First-principles data

Pt6NiBi [P4/mmm] | OFR2 | magnetization M: 0.19 μB per atom
tetragonal Y2CoNi4Si3 [P-4m2, #115], +2% uniaxial strain along [100] | SOGGA | magnetization M: 0.21 μB per atom
tetragonal VCrPt2 [P4/mmm, #123] | HLE17 (remark: doubtful: the run may have ended in a false, metastable or unconverged electronic or spin state) | magnetization M: 1.29 μB per atom
hexagonal NbMo2Se4Te2 [P-6m2, #187], +0.8% uniaxial strain along [11-20] | HSE06+D3(BJ) | magnetization M: 0.09 μB per atom
tetragonal MgMnSi [P4/nmm, #129] | AM05+SOC | magnetization M: 0.56 μB per atom
Sr3MgFe2O9 [P-3m1], -3% biaxial strain in the (0001) plane | r2SCAN | magnetization M: 0.00 μB per atom
orthorhombic Mn2Fe2Pd3 [Imm2, #44] | r2SCAN (remark: doubtful: it relaxed to a cell whose proportions differ from the given one's by over 8%) | magnetization M: 2.06 μB per atom
monoclinic H4MnO2Cl2 [C2/m, #12], +3% uniaxial strain along [001], other dimensions held | mBJ (remark: not the ground state) | magnetization M: 0.56 μB per atom
tetragonal CrTa2CN2 [I4/mmm, #139] | v2-sregTM | magnetization M: 0.27 μB per atom
orthorhombic IrCr2BiO8 [Cmmm, #65] | r2SCAN (remark: doubtful) | magnetization M: 0.33 μB per atom
α-Sr2VO4 | OFR2 | magnetization M: 0.13 μB per atom
tetragonal CoZrF6 [I4/m, #87] | PBEsol | magnetization M: 0.38 μB per atom
monoclinic MnTi2Se4 [C2/m, #12], spins up-up-down | WC | magnetization M: 0.16 μB per atom
TiNbO4 [I-4m2], +6.75% shear strain between [100] and [001] | LDA | magnetization M: 0.09 μB per atom
orthorhombic MnFe5Pd2 [Pmmm, #47] | vdW-DF2 | magnetization M: 2.23 μB per atom
hexagonal Cr2In2C [P63/mmc, #194], on the lattice of Mo2In2C | PBEsol | magnetization M: 0.40 μB per atom
Fe2AlB2 MAB phase, +3.6% uniaxial strain along [100] | r2SCAN | magnetization M: 0.59 μB per atom [observed: Fe2AlB2 (Cmmm): net moment 0.48 μB/atom (at 2 K, by magnetometry, on a single crystal)]
trigonal Co2Pd [P-3m1, #164] | LDA | magnetization M: 1.21 μB per atom
orthorhombic MnFe3Co3Pt [Pmm2, #25], +2.4% biaxial strain in the (010) plane, other dimensions held | PBEsol | magnetization M: 2.01 μB per atom
L12 Fe3Pt [Pm-3m], -0.5% biaxial strain in the (111) plane | PBEsol | magnetization M: 2.07 μB per atom [observed: unstrained Fe0.75Pt0.25 (Pm-3m): saturation moment per atom 2.15 μB]
tetragonal GdCo2Ge2 [I4/mmm, #139] | TM | magnetization M: 0.00 μB per atom
monoclinic Fe3CoNi8 [C2/m, #12] | r2SCAN | magnetization M: 1.37 μB per atom
tetragonal Cr3Pt12Al [P4/mmm, #123] | PBEsol+SOC | magnetization M: 0.48 μB per atom
cubic NiPtPdCu [F-43m, #216] | r2SCAN | magnetization M: 0.37 μB per atom